DFT results

We ran PBE+D3(BJ) on CdI2-type PtSe<sub>2</sub> (uniaxially strained by -1% along [0001]) and found that its lattice constant a is 3.778 angstrom, its lattice parameter c is 4.772 angstrom, its volumetric mass density is 9.937 g/cm3, its average nearest-neighbor distance ⟨d<sub>NN</sub>⟩ is 2.526 angstrom, its shortest center-to-vertex distance in the Se coordination polyhedron is 2.526 angstrom and its maximum first-shell bond length around selenium is 2.526 angstrom. In experiments on unstrained PtSe2 (P-3m1), the density is 9.53 g/cm³. In experiments on unstrained PtSe2 (trigonal, C6, P-3m1), a = 3.724, c = 5.062 Å.
We ran r2SCAN meta-GGA on N1 Nb1 Si1 V1 in R3m, no. 160 (at 4.5 GPa) and found that its lattice constant a is 2.954 angstrom, its lattice parameter c is 19.47 angstrom, its volumetric mass density is 6.297 g/cm3, its average nearest-neighbor distance ⟨d<sub>NN</sub>⟩ is 2.183 angstrom, its shortest center-to-vertex distance in the V coordination polyhedron is 1.964 angstrom and its maximum first-shell bond length around vanadium is 1.964 angstrom.
We ran r2SCAN meta-GGA on SiGe in P-6m2 (-0.8% biaxial strain in the (0001) plane) and found that its lattice constant a is 3.876 angstrom, its lattice parameter c is 6.469 angstrom, its volumetric mass density is 3.975 g/cm3, its average nearest-neighbor distance ⟨d<sub>NN</sub>⟩ is 2.374 angstrom, its shortest center-to-vertex distance in the Ge coordination polyhedron is 2.383 angstrom and its maximum first-shell bond length around germanium is 2.462 angstrom.
We ran DFT (PBE) on α-NaOH in Cmcm (at 3 GPa) and found that its lattice constant a is 3.375 angstrom, its b-axis lattice constant is 10.66 angstrom, its lattice parameter c is 3.356 angstrom, its volumetric mass density is 2.199 g/cm3, its average nearest-neighbor distance ⟨d<sub>NN</sub>⟩ is 1.413 angstrom and its shortest center-to-vertex distance in the O coordination polyhedron is 0.973 angstrom. Experiment gives NaOH (Cmcm) at ambient pressure a density of 2.03 g/cm³. Experiment gives NaOH (alpha, orthorhombic, Cmcm) a = 3.404 Å (300 K, Cmcm setting, synchrotron powder X-ray diffraction, on the paper's own axes).
We ran PBE+U on Cs2 O13 V5 in I4mm, no. 107 and found that its lattice constant a is 8.022 angstrom and its lattice parameter c is 12.35 angstrom. Experimentally, it has a = 7.762, c = 11.74 Å (tetragonal, X-ray diffraction).
When Hf2Zr3O10 in R-3m is calculated with DFT (PBEsol), the lattice constant a is 3.570 angstrom, the lattice parameter c is 43.72 angstrom, the volumetric mass density is 8.163 g/cm3, the average nearest-neighbor distance ⟨d<sub>NN</sub>⟩ is 2.178 angstrom, the shortest center-to-vertex distance in the O coordination polyhedron is 2.165 angstrom and the maximum first-shell bond length around oxygen is 2.206 angstrom.
When Al1 Ga1 N2 in Pmn2<sub>1</sub>, no. 31 is calculated with DFT (PBEsol), the lattice constant a is 3.146 angstrom, the b-axis lattice constant is 5.447 angstrom, the lattice parameter c is 5.093 angstrom, the volumetric mass density is 4.745 g/cm3 and the average nearest-neighbor distance ⟨d<sub>NN</sub>⟩ is 1.902 angstrom.
We ran r2SCAN meta-GGA on Ge1 O8 Si2 Sn1 in P3, no. 143 (+1.6% biaxial strain parallel to (0001)) and found that its lattice constant a is 5.276 angstrom, its lattice parameter c is 9.107 angstrom, its volumetric mass density is 2.841 g/cm3, its average nearest-neighbor distance ⟨d<sub>NN</sub>⟩ is 1.649 angstrom, its shortest center-to-vertex distance in the Ge coordination polyhedron is 1.719 angstrom and its maximum first-shell bond length around germanium is 1.734 angstrom.
When Cu4 Ge2 Zr3 in P-62m, no. 189 (uniaxially strained by +1% along [1-100]) is calculated with DFT (PBEsol), the lattice constant a is 6.412 angstrom, the lattice parameter c is 3.959 angstrom, the volumetric mass density is 7.975 g/cm3, the average nearest-neighbor distance ⟨d<sub>NN</sub>⟩ is 2.524 angstrom, the shortest center-to-vertex distance in the Ge coordination polyhedron is 2.477 angstrom and the maximum first-shell bond length around germanium is 2.773 angstrom.
We ran DFT (PBE) on Nb2O5 in I4/mmm and found that its lattice constant a is 5.253 angstrom, its lattice parameter c is 9.619 angstrom, its volumetric mass density is 3.326 g/cm3, its average nearest-neighbor distance ⟨d<sub>NN</sub>⟩ is 1.911 angstrom and its smallest separation between any niobium atom and another atom is 1.889 angstrom. As measured, Nb2O5 (phase not stated) has a density of 4.47 g/cm³.
When Bi1 Nb1 Se4 in P-6m2, no. 187 is calculated with PBE+D3(BJ), the lattice constant a is 3.566 angstrom, the lattice parameter c is 13.09 angstrom, the volumetric mass density is 7.116 g/cm3, the average nearest-neighbor distance ⟨d<sub>NN</sub>⟩ is 2.755 angstrom, the shortest center-to-vertex distance in the Se coordination polyhedron is 2.628 angstrom and the maximum first-shell bond length around selenium is 2.883 angstrom.
When Co1 K2 O2 in P2<sub>1</sub>/c, no. 14 is calculated with PBE+U, the lattice constant a is 6.668 angstrom, the b-axis lattice constant is 9.577 angstrom, the lattice parameter c is 7.055 angstrom and the cell angle beta (conventional cell) is 118.0 °.
When NaLiTa2S6 in R32 (at 10 GPa) is calculated with DFT (PBEsol), the lattice constant a is 6.350 angstrom, the lattice parameter c is 15.34 angstrom, the volumetric mass density is 5.433 g/cm3, the average nearest-neighbor distance ⟨d<sub>NN</sub>⟩ is 2.344 angstrom, the shortest center-to-vertex distance in the Ta coordination polyhedron is 2.340 angstrom and the maximum first-shell bond length around tantalum is 2.384 angstrom.
We ran PBE+D3(BJ) on MgSn3Zn2O6 in Pm (-1% biaxial strain in the (001) plane) and found that its lattice constant a is 4.922 angstrom, its b-axis lattice constant is 3.301 angstrom, its lattice parameter c is 11.42 angstrom, its volumetric mass density is 5.439 g/cm3, its average nearest-neighbor distance ⟨d<sub>NN</sub>⟩ is 2.029 angstrom and its shortest center-to-vertex distance in the O coordination polyhedron is 1.931 angstrom.
We ran DFT (PBE) on Au1 In1 Se1 Te1 in R3m, no. 160 (uniaxially strained by +1.6% along [0001]) and found that its lattice constant a is 4.531 angstrom, its lattice parameter c is 22.04 angstrom, its volumetric mass density is 6.590 g/cm3, its average nearest-neighbor distance ⟨d<sub>NN</sub>⟩ is 2.713 angstrom, its shortest center-to-vertex distance in the Au coordination polyhedron is 2.642 angstrom and its maximum first-shell bond length around gold is 2.642 angstrom.
When N3 Nb1 Ta2 in P-62m, no. 189 (uniaxially strained by +3% along [0001]) is calculated with DFT (PBEsol), the lattice constant a is 5.154 angstrom, the lattice parameter c is 5.967 angstrom, the volumetric mass density is 12.02 g/cm3, the average nearest-neighbor distance ⟨d<sub>NN</sub>⟩ is 2.077 angstrom, the shortest center-to-vertex distance in the Ta coordination polyhedron is 2.026 angstrom and the maximum first-shell bond length around tantalum is 2.170 angstrom.
We ran PBE+U on Ca3 Mn2 O6 in R-3c, no. 167 and found that its lattice constant a is 9.233 angstrom and its lattice parameter c is 10.84 angstrom.
When Cd2 S1 Se1 in R3m, no. 160 is calculated with DFT (PBEsol), the lattice constant a is 4.213 angstrom, the lattice parameter c is 20.67 angstrom, the volumetric mass density is 5.266 g/cm3 and the average nearest-neighbor distance ⟨d<sub>NN</sub>⟩ is 2.553 angstrom.
We ran r2SCAN meta-GGA on Al6 Ti1 W1 in C2/m, no. 12 and found that its lattice constant a is 9.205 angstrom, its b-axis lattice constant is 3.777 angstrom, its lattice parameter c is 7.628 angstrom, its volumetric mass density is 5.409 g/cm3, its average nearest-neighbor distance ⟨d<sub>NN</sub>⟩ is 2.680 angstrom and its cell angle beta (conventional cell) is 114.3 °.
When Au1 Gd1 Ge3 in Cmmm, no. 65 is calculated with PBE+U, the lattice constant a is 4.560 angstrom, the b-axis lattice constant is 22.47 angstrom and the lattice parameter c is 4.237 angstrom.
We ran DFT (PBEsol) on Cd1 Mo2 O8 Zn1 in P2, no. 3 (+0.8% biaxial strain parallel to (100)) and found that its lattice constant a is 4.794 angstrom, its b-axis lattice constant is 5.887 angstrom, its lattice parameter c is 4.978 angstrom, its volumetric mass density is 5.882 g/cm3, its average nearest-neighbor distance ⟨d<sub>NN</sub>⟩ is 1.870 angstrom and its shortest center-to-vertex distance in the Zn coordination polyhedron is 2.007 angstrom.
We ran DFT-LDA on Ca1 O6 Sr1 Ti1 Zr1 in P-42c, no. 112 (uniaxially strained by -1% along [001]) and found that its lattice constant a is 5.480 angstrom, its lattice parameter c is 7.965 angstrom, its volumetric mass density is 5.037 g/cm3, its average nearest-neighbor distance ⟨d<sub>NN</sub>⟩ is 2.058 angstrom, its shortest center-to-vertex distance in the O coordination polyhedron is 1.934 angstrom and its maximum first-shell bond length around oxygen is 2.064 angstrom.
We ran DFT (PBE) on WC-type TaAs and found that its lattice constant a is 3.417 angstrom, its lattice parameter c is 3.486 angstrom, its volumetric mass density is 12.05 g/cm3, its average nearest-neighbor distance ⟨d<sub>NN</sub>⟩ is 2.632 angstrom, its shortest center-to-vertex distance in the Ta coordination polyhedron is 2.632 angstrom and its maximum first-shell bond length around tantalum is 2.632 angstrom.
We ran r2SCAN meta-GGA on O8 Si1 Sn1 Ti2 in Pmmm, no. 47 (at 8 GPa) and found that its lattice constant a is 2.925 angstrom, its b-axis lattice constant is 6.365 angstrom, its lattice parameter c is 6.425 angstrom, its volumetric mass density is 5.143 g/cm3, its average nearest-neighbor distance ⟨d<sub>NN</sub>⟩ is 1.880 angstrom and its shortest center-to-vertex distance in the O coordination polyhedron is 1.841 angstrom.